Cs2NiP2S6 (P21/c): theory against experiment

Volume. Calculations give 25.84 Å³/atom with r2SCAN+rVV10. Experiment gives 26.35 Å³/atom (diffraction).